Simulation summary

We ran DFT (PBEsol) on YWO₄ [I4₁/a, tetragonal] (at p = 9 GPa) and found that its average volume per atom is 11.3 Å³/atom.
We ran WC on titanium orthosilicate [Cmmm, orthorhombic] and found that its average volume per atom is 9.2 Å³/atom.
When NaGaTe₂ [P4̄m2, tetragonal] is calculated with DFT (PBEsol), the average volume per atom is 33.7 Å³/atom.
When SrCaS₄ [C2/m, monoclinic] is calculated with MACE-MPA-0 (machine-learned potential), the average volume per atom is 25.5 Å³/atom.
When MgCu₂HfSe₄ [I4̄, tetragonal] is calculated with r2SCAN meta-GGA, the average volume per atom is 23.8 Å³/atom.
We ran DFT (PBEsol) on IrCu5 [P4/mmm] and found that its average volume per atom is 11.9 Å³/atom.
We ran DFT-LDA on PbZn₂O₃ [Immm, orthorhombic] and found that its average volume per atom is 12.1 Å³/atom.
We ran GFN1-xTB (tight binding) on TiMo2TaS8 [P-6m2] (remark: doubtful: it relaxed to a cell whose proportions differ from the given one's by over 8%) and found that its average volume per atom is 17.5 Å³/atom.
We ran DFT (PBEsol) on W2B [I4/mcm] (-1.5% uniaxial strain along [001]) and found that its average volume per atom is 12.1 Å³/atom. In the lab, unstrained W2B (I4/mcm) shows a volume of 12.26 Å³/atom (diffraction).
We ran rev-vdW-DF2 on W₃S₄Se₂ [P3m1, trigonal] and found that its average volume per atom is 19.4 Å³/atom.
We ran DFT (PBEsol) on Fe₂CoNi₉ [P4/mmm, tetragonal] and found that its average volume per atom is 10.5 Å³/atom.
When WTeO₆ [Cmmm, orthorhombic] ((100)-plane biaxial strain: -1.6%) is calculated with r2SCAN meta-GGA, the average volume per atom is 14.2 Å³/atom.
We ran rev-vdW-DF2 on TaPdTe₄ [Cm, monoclinic] ((100)-plane biaxial strain: +0.5%) and found that its average volume per atom is 26.2 Å³/atom.
When carbon dioxide [Cmce, orthorhombic] (at p = 4 GPa) is calculated with r2SCAN+D3(BJ), the average volume per atom is 11.4 Å³/atom. In experiments on CO2 (Pa-3) at ambient pressure, the volume is 14.82 Å³/atom (150 K, diffraction).
We ran r2SCAN meta-GGA on V₄MnIr₅ [P4/mmm, tetragonal] and found that its average volume per atom is 13.9 Å³/atom.
When GeC₂N₄ [Pn3̄m, cubic] is calculated with WC, the average volume per atom is 24.0 Å³/atom.
When SrPt₂As [I4̄2d, tetragonal] is calculated with HSE06 hybrid DFT, the average volume per atom is 26.6 Å³/atom.
When Sn2MgO3 [P21/m] is calculated with r2SCAN+rVV10, the average volume per atom is 17.4 Å³/atom.
When CoNi3Si8 [Cmmm] (+1.5% biaxial strain in the (010) plane) is calculated with DFT (PBEsol), the average volume per atom is 13.0 Å³/atom.
When Sc6S2Se2Te5 [C2/m] (at 1.5 GPa) is calculated with r2SCAN+D3(BJ), the average volume per atom is 26.0 Å³/atom.
When La₄Sn₃ [R3̄, rhombohedral] is calculated with PET-OMAD-S (machine-learned potential) (remark: doubtful: it relaxed to a cell whose proportions differ from the given one's by over 8%), the average volume per atom is 30.9 Å³/atom.
When Hf₃NbC₃N [Amm2, orthorhombic] is calculated with r2SCAN meta-GGA, the average volume per atom is 11.9 Å³/atom.
We ran rev-vdW-DF2 on HfZrSnTe₆ [P3m1, trigonal] ((112̄0)-plane biaxial strain: +0.8%) and found that its average volume per atom is 31.2 Å³/atom.
We ran r2SCAN+D3(BJ) on C4Cl4S3 [P-1] and found that its average volume per atom is 20.7 Å³/atom. Experiment gives it a volume of 21.18 Å³/atom (180 K, diffraction).
We ran rVV10 on C10H12N2O8S2 [P-1] and found that its average volume per atom is 10.3 Å³/atom. Experiment gives it a volume of 10.53 Å³/atom (diffraction).
We ran r2SCAN meta-GGA on carborundum [P3m1, trigonal] and found that its average volume per atom is 10.3 Å³/atom. When SiC (R3m) is measured, the volume is 10.35 Å³/atom (diffraction).
We ran DFT-LDA on CoWP₂ [P6₃/mmc, hexagonal] and found that its average volume per atom is 12.7 Å³/atom.
We ran MACE-MPA-0+D3(BJ) (machine-learned potential) on SrNbNO₂ [Ima2, orthorhombic] (at p = 5 GPa) and found that its average volume per atom is 13.1 Å³/atom.
When NiCuSn [I4mm, tetragonal] (at p = 8 GPa) is calculated with SevenNet-l3i5 (machine-learned potential), the average volume per atom is 13.9 Å³/atom.
We ran DFT (PBEsol) on Ag₂Cu₂TiS₄ [I4̄2m, tetragonal] and found that its average volume per atom is 19.0 Å³/atom.
We ran HSE06 hybrid DFT on AgZn₂GaS₄ [Fmm2, orthorhombic] and found that its average volume per atom is 20.8 Å³/atom.
We ran PET-OMat-S (machine-learned potential) on CsGeS₃ [P1̄, triclinic] and found that its average volume per atom is 31.1 Å³/atom.